Within PBE0@PBE, NaCl (sodium chloride) (P6_3/mmc, #194) (initial structure: P-62m) is found to have a calculated electronic band gap of 6.4 eV. Experimentally, NaCl (cubic, Fm-3m) has a band gap of 8.8 eV.
InS (indium monosulfide) (P6_3/mmc, #194) was studied in PBE+D3(BJ), where its isotropic shear modulus μ (Hill approximation) equals 16.26 GPa, its aggregate Young's modulus Y (VRH) equals 41.29 GPa, its single-crystal elastic constant C11 equals 74.09 GPa, its single-crystal elastic constant C12 equals 24.69 GPa and its single-crystal elastic constant C13 equals 13.33 GPa.
HfTiO4 (P2/c) (+1.6% biaxial strain in the (001) plane) was studied in HSE06, where its calculated direct gap E_g,dir equals 4.711 eV.
VTi3Si4 (Pmmm, #47) (-2.4% [100] uniaxial strain) was studied in PBE, where its DOS within ~0.2 eV of E_F equals 0.584 states/eV per atom.
3C-silicon carbide was studied in LDA, where its ν_VRH equals 0.171, its Vickers hardness (empirical model) equals 29.00 GPa, its polycrystalline longitudinal sound velocity equals 12.18 km/s, its shear sound speed (polycrystalline) equals 7.678 km/s and its elastic-constant Debye temperature T_D equals 1159 K. Experimentally, it has a Poisson's ratio of 0.17 (β), a microindentation hardness of 25.5 GPa (β), a longitudinal speed of sound of 11.2 km/s (cubic) and a Debye temperature of 1200 K (3C, quoted as acoustic-phonon Debye temperature, approximate). Experimentally, SiC (phase not stated) has a transverse speed of sound of 7.2 km/s (ceramic, armour-grade tile, density 3.155 g/cm3, ultrasonic).
CsTe2O6 (R-3m) (+2% biaxial strain in the (11-20) plane, other dimensions held) was studied in PBEsol, where its energy difference ΔE with respect to the unstrained lattice equals 9.954 meV atom⁻¹ and its direction-averaged in-plane stress σ_ip (positive for tension) equals 4.823 GPa.
Within r²SCAN, WHf2MoS5Se3 (Pm) (remark: doubtful: it includes the strain energy of another functional's geometry) is found to have a formation enthalpy of -1.0 eV per atom.
Within PET-OMat-S (machine-learned potential), SnSi2C3 (Cm) (-0.75% biaxial strain in the (001) plane) is found to have an average volume per atom of 12 Å³ per atom.
ordered HgS0.6Se0.4 (R3m, #160) was studied in MACE-MPA-0 (machine-learned potential) (remark: without LO-TO splitting), where its maximum zone-center phonon frequency (no LO-TO splitting) equals 251 cm⁻¹.
Within PBEsol, MnFeB (Ima2, #46) is found to have an average volume per atom of 8 Å³ per atom.
Within PBE, HfZr3O8 (P-4m2) is found to have a formation enthalpy of -3.4 eV per atom.
Within PBE, an isolated sheet of ordered Sn0.5Ge0.5STe0.5Se0.5 is found to have an E_vac − E_F of 5.2 eV.
WSTe (P-6m2, #187) (+2.4% [11-20] uniaxial strain) was studied in MACE-MPA-0+D3(BJ) (machine-learned potential), where its energy difference ΔE with respect to the unstrained lattice equals 5.130 meV atom⁻¹ and its uniaxial stress (+ tensile, − compressive) equals 3.196 GPa.
ordered Si1.5Ge0.5C (I-4m2, #119) was studied in r²SCAN, where its average volume per atom equals 13 Å³ per atom.
Within MACE-MPA-0 (machine-learned potential), Cu2ZnSnS4 (I-42m) (+1.6% biaxial strain in the (100) plane) is found to have an energy difference ΔE with respect to the unstrained lattice of 1.959 meV atom⁻¹ and a direction-averaged in-plane stress σ_ip (positive for tension) of 0.954 GPa.
L12 FePd3 was studied in WC, where its DOS within ~0.2 eV of E_F equals 0.796 states/eV per atom, its ⟨v_F⟩ equals 2.919 10⁵ m/s, its electron spin polarization in an energy window around E_F equals -46.03 % and its highest spin moment of any atom equals 3.332 Bohr magnetons. In the lab, it shows an ordered moment of 2.73 μB (ordered AuCu3 type, for Fe).
Ta5VN6 (P-62m) was studied in optB88-vdW, where its DOS within ~0.4 eV of E_F equals 0.161 states/eV per atom.
A sheet of PbSnO2 (-0.75% uniaxial strain along a shortest lattice vector) was studied in PBEsol (remark: doubtful), where its conduction band minimum below the vacuum level equals 3.2 eV.
Within PBE, AuCoZr4 (I422, #97) ([100]–[001] shear strain: +2.4%) is found to have a DOS within ~0.2 eV of E_F of 1.283 states/eV per atom, an energy difference ΔE with respect to the unstrained lattice of 0.849 meV atom⁻¹ and a shear component of the stress tensor of 0.576 GPa.
Within PBE, Heusler Pd2MnSb (Fm-3m, #225) is found to have a total magnetic moment per atom of 1.1 μB per atom. When Pd2MnSb (Fm-3m) is measured, the saturation moment per atom is 1.1 μB (powder).
ZnMg2O3 (P-3m1, #164) (+1% (0001) biaxial strain) was studied in PBEsol, where its energy difference ΔE with respect to the unstrained lattice equals 1.491 meV atom⁻¹ and its direction-averaged in-plane stress σ_ip (positive for tension) equals 2.288 GPa.
SnSi2Ge3 (I-4m2) (+3% biaxial strain in the (001) plane, other dimensions held) was studied in LDA, where its calculated direct gap E_g,dir equals 0.158 eV.
Within rev-vdW-DF2, MgSnS2 (P4mm, #99) is found to have a m_h* (harmonic average over directions) of 0.734 m_e.
FeNi3 (Fm-3m, #225) was studied in PBEsol, where its ⟨v_F⟩ equals 2.427 10⁵ m/s and its highest spin moment of any atom equals 2.854 Bohr magnetons. In experiments on FeNi3 (Pm-3m), the ordered moment is 2.97 μB (for Fe, neutron diffraction).